Computed values

According to SCAN, SrAg6Si2 (P4/mmm) (on the lattice of CaAg6Si2) has an electronic density of states near the Fermi level (within about 0.2 eV) of 0.276 states/eV per atom.
At the DFT (LDA) level, Mn4SnC2As (P-6m2) (remark: not the ground state) shows a formation enthalpy of 0.0 eV/atom.
At the PET-OMAD-S (machine-learned potential) level, ZrTe (P-6m2) shows a stiffness matrix element C44 of 103.3 GPa, a Poisson's ratio (Hill) of 0.235, an isotropic aggregate V_P of 4.886 km/s, an isotropic aggregate V_S of 2.877 km/s and an elastic-constant Debye temperature T_D of 331.9 K.
At the DFT-r2SCAN level, VPd7 (I4/mmm) (+2% biaxial strain in the (110) plane) shows a strain along the (110) plane normal of -1.529 %.
According to MACE-MPA-0 (machine-learned potential), Sc2ZnCoGa4 (Amm2) has a lowest zone-center optical phonon frequency (negative if imaginary) of 92.15 1/cm.
According to GW (G0W0@HSE06), AuBSe2 (I-42d) has a calculated smallest valence-to-conduction band gap at the same k-point of 1.778 eV and a median photon energy hν for optical transitions of 5.158 eV.
At the PET-MAD-S 1.6 (machine-learned potential) level, Pb4Po3Te (Pm-3m) shows a G_H of 14.29 GPa, a VRH Young's modulus of 38.05 GPa, a stiffness matrix element C11 of 102.5 GPa, a stiffness matrix element C12 of 5.12 GPa, a stiffness matrix element C44 of 4.18 GPa and a Poisson's ratio (Hill) of 0.331.
According to N12, VRu3 (I4/mmm) has a calculated electronic band gap of 0.0 eV.
At the MACE-MPA-0 (machine-learned potential) level, IrCo2CuAl4 (R-3m) shows a G_H of 74.96 GPa, a VRH Young's modulus of 197.9 GPa, a stiffness matrix element C11 of 307.9 GPa, a stiffness matrix element C12 of 128.7 GPa, a stiffness matrix element C13 of 105.9 GPa and a stiffness matrix element C33 of 352.6 GPa.
At the AM05 level, ZnAuAg3 (P1) (remark: doubtful: it includes the strain energy of another functional's geometry) shows a formation enthalpy of -0.1 eV/atom.
At the DFT-PBEsol level, Au3Cu (Pmmn) shows an electronic density of states near the Fermi level (within about 0.2 eV) of 0.312 states/eV per atom, a G_H of 25.03 GPa, a VRH Young's modulus of 71.60 GPa, a Poisson's ratio (Hill) of 0.430, an isotropic aggregate V_P of 3.444 km/s and an isotropic aggregate V_S of 1.204 km/s.
At the r2SCAN+D4 level, C22H12S2 (P2_1) (at 4 GPa) shows a mean atomic volume of 9 Å3/atom. Experimentally, C22H12S2 (P21) at ambient pressure has a volume of 10.66 Å³/atom (293 K, diffraction).
According to TASK, AlNbF8 (Amm2) has a median photon energy hν for optical transitions of 12.54 eV.
At the SevenNet-l3i5 (machine-learned potential) level, Ga2SSeTe (Cm) shows a lowest zone-center optical phonon frequency (negative if imaginary) of 45.81 1/cm.
At the HSE06+D3 level, TeAsI (C2/m) shows a calculated smallest valence-to-conduction band gap at the same k-point of 1.333 eV and a directionally averaged hole effective mass (harmonic mean) of 0.925 m_0.
According to DFT-HSE06, V5MnOs4 (P4/mmm) (remark: doubtful: it includes the strain energy of another functional's geometry) has a formation enthalpy of -0.2 eV/atom.